First-principles data

## Ta2Nb3C2N3 [Amm2], +1.2% biaxial strain in the (001) plane
MACE-MPA-0 (machine-learned potential) results
volume: 11.4 Å³ per atom

## cubic TaCoW2 [F-43m, #216], +3% biaxial strain in the (001) plane, other dimensions held
DFT-PBEsol results
remark: not the ground state
density of states within about 0.2 eV of the Fermi level: 0.719 states/eV per atom
mean Fermi velocity: 2.678 10⁵ m/s
spin polarisation near the Fermi level: 1.17 %
largest spin moment on one atom: 1.343 μB
energy relative to the unstrained cell: 44.17 meV/atom
mean in-plane stress, positive in tension: 15.10 GPa

## trigonal ScGaP2 [P3m1, #156]
DFT-PBEsol results
remark: without LO-TO splitting
highest zone-center phonon: 383 cm⁻¹

## trigonal In2AlP3 [P3m1, #156], +2% biaxial strain in the (11-20) plane
GW (G₀W₀@PBE) results
calculated smallest direct gap: 1.313 eV

## Fe5B2Si [I4/mcm], +1.5% uniaxial strain along [001]
DFT-PBEsol results
magnetic moment: 1.09 μB per atom
experiment: unstrained Fe5B2Si (tetragonal Cr5B3-type, I4/mcm): saturation moment per atom = 1.169 μB (powder, 10 K, M(H) magnetisation)

## orthorhombic ZrMo2Nb2N5 [Imm2, #44]
PET-OMat-S (machine-learned potential) results
lowest optical phonon at the zone centre (negative if imaginary): -211.8 cm⁻¹

## BaSn2Bi2 [P-3m1]
DFT (LDA) results
formation energy: -0.33 eV per atom

## SnNbMoSe6 [P3m1]
vdW-DF-cx results
calculated band gap: 0.00 eV

## ScYTa2O8 [C2]
DFT-PBEsol results
bulk modulus: 169 GPa

## rhombohedral ordered In0.5Ga0.5As [R-3m, #166]
DFT-PBEsol results
remark: without LO-TO splitting
highest zone-center phonon: 148 cm⁻¹

## tetragonal Al3As2Sb [I-4m2, #119], on the lattice of Ga3As2Sb
PBE+D4 results
elastic constant C33: 96.89 GPa
elastic constant C44: 46.66 GPa
Poisson's ratio (Hill average): 0.264
longitudinal speed of sound in a polycrystal: 5.387 km/s
transverse speed of sound in a polycrystal: 3.052 km/s
elastic Debye temperature: 346.3 K

## monoclinic GeSi2N4 [Pm, #6]
MACE-MPA-0 (machine-learned potential) results
formation energy: -0.79 eV per atom

## In2NSb [R3m]
DFT-PBEsol results
remark: doubtful
mean Fermi velocity: 5.201 10⁵ m/s

## hexagonal CsMnI3 (cesium manganese triiodide) [P6_3/mmc, #194]
DFT-PBEsol results
largest spin moment on one atom: 4.316 μB
experiment: ordered moment = 3.7 μB (for Mn, at a low temperature, by neutron scattering)

## AlIn2GaAs4 [P-42m], +1.6% uniaxial strain along [001]
DFT-r2SCAN results
hole mass (harmonic mean over directions): 0.113 m_e
energy relative to the unstrained cell: 1.378 meV/atom
uniaxial stress, positive in tension: 1.104 GPa

## orthorhombic AlB2N3 [Amm2, #38]
rVV10 results
lattice constant a: 6.598 Å
lattice constant b: 2.678 Å
lattice constant c: 14.42 Å
density: 2.362 g/cm³
mean distance to the nearest neighbour: 1.500 Å